Simulation summary

Zr2CN (R-3m) was studied in r2SCAN, where its ρ(300 K) for 8 nm × 8 nm wire (r2SCAN, SOC-corrected where applicable) equals 26.9 μΩ-cm, its Drude momentum relaxation time of electrons at 300 K in r2SCAN, with any spin-orbit coupling correction included equals 8.9 fs, its ρ_ph(77 K) from Ziman's formula (r2SCAN, with any SOC correction) equals 0.80 μΩ-cm, its plasma frequency ω_p (r²SCAN, with any spin-orbit correction) equals 6.55 eV, its d ln ρ_e-ph/dT at T = 300 K (r2SCAN, SOC-corrected where applicable) equals 0.475 % per K and its ratio of the resistivity along the least conductive direction to that along the most conductive equals 1.04.
Ti4ON (Fdd2) (spin-orbit: if heavy) was studied in r2SCAN, where its ρ(300 K) for 8 nm × 8 nm wire (r2SCAN, SOC-corrected where applicable) equals 34.3 μΩ-cm.
Tm2Al3 (Fdd2) was studied in r2SCAN, where its ρ(300 K) for 8 nm × 8 nm wire (r2SCAN, SOC-corrected where applicable) equals 59.6 μΩ-cm, its Drude momentum relaxation time of electrons at 300 K in r2SCAN, with any spin-orbit coupling correction included equals 9.7 fs, its ρ_ph(77 K) from Ziman's formula (r2SCAN, with any SOC correction) equals 9.35 μΩ-cm, its plasma frequency ω_p (r²SCAN, with any spin-orbit correction) equals 2.94 eV, its d ln ρ_e-ph/dT at T = 300 K (r2SCAN, SOC-corrected where applicable) equals 0.366 % per K and its ratio of the resistivity along the least conductive direction to that along the most conductive equals 2.35.
Ti3PN (Cmcm) was studied in r2SCAN, where its ρ(300 K) for 8 nm × 8 nm wire (r2SCAN, SOC-corrected where applicable) equals 35.7 μΩ-cm, its Drude momentum relaxation time of electrons at 300 K in r2SCAN, with any spin-orbit coupling correction included equals 16.0 fs, its ρ_ph(77 K) from Ziman's formula (r2SCAN, with any SOC correction) equals 2.17 μΩ-cm, its plasma frequency ω_p (r²SCAN, with any spin-orbit correction) equals 3.07 eV, its d ln ρ_e-ph/dT at T = 300 K (r2SCAN, SOC-corrected where applicable) equals 0.439 % per K and its ratio of worst-direction to best-direction resistivity in r2SCAN, after any SOC correction equals 2.43.
Cu3BS4 (I-42m) was studied in r2SCAN, where its ρ(300 K) for 8 nm × 8 nm wire (r2SCAN, SOC-corrected where applicable) equals 50.2 μΩ-cm, its τ_Drude(300 K) equals 17.6 fs, its ρ_ph(77 K) from Ziman's formula (r2SCAN, with any SOC correction) equals 4.17 μΩ-cm, its Drude plasma frequency calculated with r2SCAN equals 2.96 eV, its d ln ρ_e-ph/dT at T = 300 K (r2SCAN, SOC-corrected where applicable) equals 0.400 % per K and its ratio of worst-direction to best-direction resistivity in r2SCAN, after any SOC correction equals 1.33.
NbVSi4 (P2) was studied in r2SCAN, where its ρ(300 K) for 8 nm × 8 nm wire (r2SCAN, SOC-corrected where applicable) equals 40.6 μΩ-cm, its Drude momentum relaxation time of electrons at 300 K in r2SCAN, with any spin-orbit coupling correction included equals 13.9 fs, its ρ_ph(77 K) from Ziman's formula (r2SCAN, with any SOC correction) equals 3.04 μΩ-cm, its plasma frequency ω_p (r²SCAN, with any spin-orbit correction) equals 2.87 eV, its d ln ρ_e-ph/dT at T = 300 K (r2SCAN, SOC-corrected where applicable) equals 0.420 % per K and its ratio of the resistivity along the least conductive direction to that along the most conductive equals 2.09.
Within r2SCAN, bcc vanadium metal is found to have a ρ(300 K) for 8 nm × 8 nm wire (r2SCAN, SOC-corrected where applicable) of 32.3 μΩ-cm, a τ_Drude(300 K) of 2.62 fs, a ρ_ph(77 K) from Ziman's formula (r2SCAN, with any SOC correction) of 4.03 μΩ-cm, a Drude plasma frequency calculated with r2SCAN of 8.22 eV, a d ln ρ_e-ph/dT at T = 300 K (r2SCAN, SOC-corrected where applicable) of 0.366 % per K and a ratio of worst-direction to best-direction resistivity in r2SCAN, after any SOC correction of 1.00. When it is measured, the plasma energy is 4.9 eV (295 K, Drude fit).
ScTi2N3 (I4/mmm) was studied in r2SCAN, where its ρ(300 K) for 8 nm × 8 nm wire (r2SCAN, SOC-corrected where applicable) equals 39.2 μΩ-cm, its Drude momentum relaxation time of electrons at 300 K in r2SCAN, with any spin-orbit coupling correction included equals 5.0 fs, its ρ_ph(77 K) from Ziman's formula (r2SCAN, with any SOC correction) equals 2.77 μΩ-cm, its plasma frequency ω_p (r²SCAN, with any spin-orbit correction) equals 5.77 eV, its d ln ρ_e-ph/dT at T = 300 K (r2SCAN, SOC-corrected where applicable) equals 0.423 % per K and its ratio of the resistivity along the least conductive direction to that along the most conductive equals 1.02.
Zr6ON2 (P-31m) (spin-orbit: if heavy) was studied in r2SCAN, where its ρ(300 K) for 8 nm × 8 nm wire (r2SCAN, SOC-corrected where applicable) equals 142.6 μΩ-cm.
Ti2CAs (P63/mmc) was studied in r2SCAN, where its ρ(300 K) for 8 nm × 8 nm wire (r2SCAN, SOC-corrected where applicable) equals 38.6 μΩ-cm, its Drude momentum relaxation time of electrons at 300 K in r2SCAN, with any spin-orbit coupling correction included equals 7.2 fs, its ρ_ph(77 K) from Ziman's formula (r2SCAN, with any SOC correction) equals 3.46 μΩ-cm, its plasma frequency ω_p (r²SCAN, with any spin-orbit correction) equals 4.13 eV, its d ln ρ_e-ph/dT at T = 300 K (r2SCAN, SOC-corrected where applicable) equals 0.424 % per K and its ratio of the resistivity along the least conductive direction to that along the most conductive equals 1.56.
Within r2SCAN, LaRhGa4 (Cmcm) is found to have a ρ(300 K) for 8 nm × 8 nm wire (r2SCAN, SOC-corrected where applicable) of 26.4 μΩ-cm, a Drude momentum relaxation time of electrons at 300 K in r2SCAN, with any spin-orbit coupling correction included of 9.2 fs, a ρ_ph(77 K) from Ziman's formula (r2SCAN, with any SOC correction) of 5.46 μΩ-cm, a Drude plasma frequency calculated with r2SCAN of 4.40 eV, a d ln ρ_e-ph/dT at T = 300 K (r2SCAN, SOC-corrected where applicable) of 0.348 % per K and a ratio of worst-direction to best-direction resistivity in r2SCAN, after any SOC correction of 3.27.
Within r2SCAN, CdIn5S8 (F-43m) is found to have a ρ(300 K) for 8 nm × 8 nm wire (r2SCAN, SOC-corrected where applicable) of 192.9 μΩ-cm, a τ_Drude(300 K) of 4.36 fs, a ρ_ph(77 K) from Ziman's formula (r2SCAN, with any SOC correction) of 27.52 μΩ-cm, a Drude plasma frequency calculated with r2SCAN of 2.70 eV, a d ln ρ_e-ph/dT at T = 300 K (r2SCAN, SOC-corrected where applicable) of 0.357 % per K and a ratio of worst-direction to best-direction resistivity in r2SCAN, after any SOC correction of 1.00.
Within r2SCAN, Sc5GeS4 (I4/m) is found to have a ρ(300 K) for 8 nm × 8 nm wire (r2SCAN, SOC-corrected where applicable) of 33.7 μΩ-cm, a Drude momentum relaxation time of electrons at 300 K in r2SCAN, with any spin-orbit coupling correction included of 8.6 fs, a ρ_ph(77 K) from Ziman's formula (r2SCAN, with any SOC correction) of 2.81 μΩ-cm, a plasma frequency ω_p (r²SCAN, with any spin-orbit correction) of 4.81 eV, a temperature coefficient of resistivity (TCR) due to electron-phonon scattering at 300 K of 0.381 % per K and a ratio of worst-direction to best-direction resistivity in r2SCAN, after any SOC correction of 1.07.
Ti2BN (Cmcm) was studied in r2SCAN, where its ρ(300 K) for 8 nm × 8 nm wire (r2SCAN, SOC-corrected where applicable) equals 37.7 μΩ-cm, its Drude momentum relaxation time of electrons at 300 K in r2SCAN, with any spin-orbit coupling correction included equals 12.1 fs, its ρ_ph(77 K) from Ziman's formula (r2SCAN, with any SOC correction) equals 1.93 μΩ-cm, its plasma frequency ω_p (r²SCAN, with any spin-orbit correction) equals 3.77 eV, its d ln ρ_e-ph/dT at T = 300 K (r2SCAN, SOC-corrected where applicable) equals 0.453 % per K and its ratio of the resistivity along the least conductive direction to that along the most conductive equals 1.38.
Ni3InN (Pm-3m) was studied in r2SCAN, where its ρ(300 K) for 8 nm × 8 nm wire (r2SCAN, SOC-corrected where applicable) equals 45.4 μΩ-cm, its Drude momentum relaxation time of electrons at 300 K in r2SCAN, with any spin-orbit coupling correction included equals 20.8 fs, its ρ_ph(77 K) from Ziman's formula (r2SCAN, with any SOC correction) equals 3.88 μΩ-cm, its plasma frequency ω_p (r²SCAN, with any spin-orbit correction) equals 3.03 eV, its d ln ρ_e-ph/dT at T = 300 K (r2SCAN, SOC-corrected where applicable) equals 0.372 % per K and its ratio of worst-direction to best-direction resistivity in r2SCAN, after any SOC correction equals 1.00.
Within r2SCAN, La7Ni3 (P63mc) is found to have a ρ(300 K) for 8 nm × 8 nm wire (r2SCAN, SOC-corrected where applicable) of 306.5 μΩ-cm, a Drude momentum relaxation time of electrons at 300 K in r2SCAN, with any spin-orbit coupling correction included of 4.0 fs, a ρ_ph(77 K) from Ziman's formula (r2SCAN, with any SOC correction) of 88.33 μΩ-cm, a plasma frequency ω_p (r²SCAN, with any spin-orbit correction) of 1.78 eV, a temperature coefficient of resistivity (TCR) due to electron-phonon scattering at 300 K of 0.339 % per K and a ratio of worst-direction to best-direction resistivity in r2SCAN, after any SOC correction of 1.64.
Within r2SCAN, NdCdGa (P63mc) (spin-orbit: if heavy) is found to have a ρ(300 K) for 8 nm × 8 nm wire (r2SCAN, SOC-corrected where applicable) of 78.9 μΩ-cm.
MAX-phase Mo2GaC was studied in r2SCAN, where its ρ(300 K) for 8 nm × 8 nm wire (r2SCAN, SOC-corrected where applicable) equals 32.4 μΩ-cm, its Drude momentum relaxation time of electrons at 300 K in r2SCAN, with any spin-orbit coupling correction included equals 5.6 fs, its ρ_ph(77 K) from Ziman's formula (r2SCAN, with any SOC correction) equals 4.34 μΩ-cm, its plasma frequency ω_p (r²SCAN, with any spin-orbit correction) equals 5.24 eV, its d ln ρ_e-ph/dT at T = 300 K (r2SCAN, SOC-corrected where applicable) equals 0.392 % per K and its ratio of worst-direction to best-direction resistivity in r2SCAN, after any SOC correction equals 2.94.
Zr2TcIn (P4/mmm) was studied in r2SCAN, where its ρ(300 K) for 8 nm × 8 nm wire (r2SCAN, SOC-corrected where applicable) equals 64.2 μΩ-cm, its Drude momentum relaxation time of electrons at 300 K in r2SCAN, with any spin-orbit coupling correction included equals 23.1 fs, its ρ_ph(77 K) from Ziman's formula (r2SCAN, with any SOC correction) equals 5.02 μΩ-cm, its plasma frequency ω_p (r²SCAN, with any spin-orbit correction) equals 2.58 eV, its d ln ρ_e-ph/dT at T = 300 K (r2SCAN, SOC-corrected where applicable) equals 0.361 % per K and its ratio of the resistivity along the least conductive direction to that along the most conductive equals 1.11.
LaPd (Cmcm) was studied in r2SCAN, where its ρ(300 K) for 8 nm × 8 nm wire (r2SCAN, SOC-corrected where applicable) equals 26.5 μΩ-cm, its Drude momentum relaxation time of electrons at 300 K in r2SCAN, with any spin-orbit coupling correction included equals 9.2 fs, its ρ_ph(77 K) from Ziman's formula (r2SCAN, with any SOC correction) equals 5.05 μΩ-cm, its plasma frequency ω_p (r²SCAN, with any spin-orbit correction) equals 4.84 eV, its d ln ρ_e-ph/dT at T = 300 K (r2SCAN, SOC-corrected where applicable) equals 0.340 % per K and its ratio of the resistivity along the least conductive direction to that along the most conductive equals 1.76.
Ba2PdCu (P63/mmc) was studied in r2SCAN, where its ρ(300 K) for 8 nm × 8 nm wire (r2SCAN, SOC-corrected where applicable) equals 45.1 μΩ-cm, its Drude momentum relaxation time of electrons at 300 K in r2SCAN, with any spin-orbit coupling correction included equals 14.0 fs, its ρ_ph(77 K) from Ziman's formula (r2SCAN, with any SOC correction) equals 6.73 μΩ-cm, its Drude plasma frequency calculated with r2SCAN equals 3.39 eV, its d ln ρ_e-ph/dT at T = 300 K (r2SCAN, SOC-corrected where applicable) equals 0.341 % per K and its ratio of worst-direction to best-direction resistivity in r2SCAN, after any SOC correction equals 1.22.
Within r2SCAN, LaRh2Ge2 (I4/mmm) is found to have a ρ(300 K) for 8 nm × 8 nm wire (r2SCAN, SOC-corrected where applicable) of 20.8 μΩ-cm, a Drude momentum relaxation time of electrons at 300 K in r2SCAN, with any spin-orbit coupling correction included of 13.7 fs, a ρ_ph(77 K) from Ziman's formula (r2SCAN, with any SOC correction) of 3.69 μΩ-cm, a plasma frequency ω_p (r²SCAN, with any spin-orbit correction) of 4.04 eV, a d ln ρ_e-ph/dT at T = 300 K (r2SCAN, SOC-corrected where applicable) of 0.358 % per K and a ratio of worst-direction to best-direction resistivity in r2SCAN, after any SOC correction of 2.57.
Within r2SCAN, Y4NiS3 (P2/c) is found to have a ρ(300 K) for 8 nm × 8 nm wire (r2SCAN, SOC-corrected where applicable) of 110.9 μΩ-cm, a τ_Drude(300 K) of 14.2 fs, a ρ_ph(77 K) from Ziman's formula (r2SCAN, with any SOC correction) of 16.04 μΩ-cm, a Drude plasma frequency calculated with r2SCAN of 1.93 eV, a d ln ρ_e-ph/dT at T = 300 K (r2SCAN, SOC-corrected where applicable) of 0.357 % per K and a ratio of worst-direction to best-direction resistivity in r2SCAN, after any SOC correction of 1.67.
Within r2SCAN, Ti4Ni2P3 (Amm2) is found to have a ρ(300 K) for 8 nm × 8 nm wire (r2SCAN, SOC-corrected where applicable) of 67.3 μΩ-cm, a Drude momentum relaxation time of electrons at 300 K in r2SCAN, with any spin-orbit coupling correction included of 14.6 fs, a ρ_ph(77 K) from Ziman's formula (r2SCAN, with any SOC correction) of 7.24 μΩ-cm, a plasma frequency ω_p (r²SCAN, with any spin-orbit correction) of 2.11 eV, a d ln ρ_e-ph/dT at T = 300 K (r2SCAN, SOC-corrected where applicable) of 0.401 % per K and a ratio of worst-direction to best-direction resistivity in r2SCAN, after any SOC correction of 2.20.
BaCu2Ge (Pmmn) was studied in r2SCAN, where its ρ(300 K) for 8 nm × 8 nm wire (r2SCAN, SOC-corrected where applicable) equals 42.3 μΩ-cm, its Drude momentum relaxation time of electrons at 300 K in r2SCAN, with any spin-orbit coupling correction included equals 16.0 fs, its ρ_ph(77 K) from Ziman's formula (r2SCAN, with any SOC correction) equals 6.65 μΩ-cm, its plasma frequency ω_p (r²SCAN, with any spin-orbit correction) equals 3.01 eV, its d ln ρ_e-ph/dT at T = 300 K (r2SCAN, SOC-corrected where applicable) equals 0.348 % per K and its ratio of the resistivity along the least conductive direction to that along the most conductive equals 5.00.
Within r2SCAN, CoGa3 (P42/mnm) is found to have a ρ(300 K) for 8 nm × 8 nm wire (r2SCAN, SOC-corrected where applicable) of 118.1 μΩ-cm, a Drude momentum relaxation time of electrons at 300 K in r2SCAN, with any spin-orbit coupling correction included of 10.9 fs, a ρ_ph(77 K) from Ziman's formula (r2SCAN, with any SOC correction) of 13.84 μΩ-cm, a plasma frequency ω_p (r²SCAN, with any spin-orbit correction) of 2.52 eV, a d ln ρ_e-ph/dT at T = 300 K (r2SCAN, SOC-corrected where applicable) of 0.350 % per K and a ratio of worst-direction to best-direction resistivity in r2SCAN, after any SOC correction of 1.04.
Sc5Ti3N8 (R-3m) was studied in r2SCAN, where its ρ(300 K) for 8 nm × 8 nm wire (r2SCAN, SOC-corrected where applicable) equals 31.6 μΩ-cm, its Drude momentum relaxation time of electrons at 300 K in r2SCAN, with any spin-orbit coupling correction included equals 11.6 fs, its ρ_ph(77 K) from Ziman's formula (r2SCAN, with any SOC correction) equals 0.74 μΩ-cm, its plasma frequency ω_p (r²SCAN, with any spin-orbit correction) equals 5.25 eV, its temperature coefficient of resistivity (TCR) due to electron-phonon scattering at 300 K equals 0.492 % per K and its ratio of worst-direction to best-direction resistivity in r2SCAN, after any SOC correction equals 1.03.
Within r2SCAN, Sr2CuGa (R3m) is found to have a ρ(300 K) for 8 nm × 8 nm wire (r2SCAN, SOC-corrected where applicable) of 64.6 μΩ-cm, a Drude momentum relaxation time of electrons at 300 K in r2SCAN, with any spin-orbit coupling correction included of 11.5 fs, a ρ_ph(77 K) from Ziman's formula (r2SCAN, with any SOC correction) of 9.12 μΩ-cm, a plasma frequency ω_p (r²SCAN, with any spin-orbit correction) of 3.04 eV, a d ln ρ_e-ph/dT at T = 300 K (r2SCAN, SOC-corrected where applicable) of 0.347 % per K and a ratio of worst-direction to best-direction resistivity in r2SCAN, after any SOC correction of 1.47.
Within r2SCAN, Ho5AsS5 (C2/m) is found to have a ρ(300 K) for 8 nm × 8 nm wire (r2SCAN, SOC-corrected where applicable) of 35.3 μΩ-cm, a Drude momentum relaxation time of electrons at 300 K in r2SCAN, with any spin-orbit coupling correction included of 12.5 fs, an electron-phonon resistivity at 77 K in the Ziman approximation of 3.86 μΩ-cm, a plasma frequency ω_p (r²SCAN, with any spin-orbit correction) of 3.99 eV, a d ln ρ_e-ph/dT at T = 300 K (r2SCAN, SOC-corrected where applicable) of 0.365 % per K and a ratio of worst-direction to best-direction resistivity in r2SCAN, after any SOC correction of 1.53.
Within r2SCAN, ScIn2S4 (R-3m) is found to have a ρ(300 K) for 8 nm × 8 nm wire (r2SCAN, SOC-corrected where applicable) of 278.2 μΩ-cm, a Drude momentum relaxation time of electrons at 300 K in r2SCAN, with any spin-orbit coupling correction included of 3.3 fs, an electron-phonon resistivity at 77 K in the Ziman approximation of 59.29 μΩ-cm, a plasma frequency ω_p (r²SCAN, with any spin-orbit correction) of 2.23 eV, a d ln ρ_e-ph/dT at T = 300 K (r2SCAN, SOC-corrected where applicable) of 0.351 % per K and a ratio of worst-direction to best-direction resistivity in r2SCAN, after any SOC correction of 1.90.
Within r2SCAN, C14 YMg2 is found to have a ρ(300 K) for 8 nm × 8 nm wire (r2SCAN, SOC-corrected where applicable) of 55.9 μΩ-cm, a Drude momentum relaxation time of electrons at 300 K in r2SCAN, with any spin-orbit coupling correction included of 10.8 fs, a ρ_ph(77 K) from Ziman's formula (r2SCAN, with any SOC correction) of 7.47 μΩ-cm, a plasma frequency ω_p (r²SCAN, with any spin-orbit correction) of 3.30 eV, a d ln ρ_e-ph/dT at T = 300 K (r2SCAN, SOC-corrected where applicable) of 0.355 % per K and a ratio of worst-direction to best-direction resistivity in r2SCAN, after any SOC correction of 1.25.
Ti4GaC3 (P63/mmc) (spin-orbit: if heavy) was studied in r2SCAN, where its ρ(300 K) for 8 nm × 8 nm wire (r2SCAN, SOC-corrected where applicable) equals 30.2 μΩ-cm.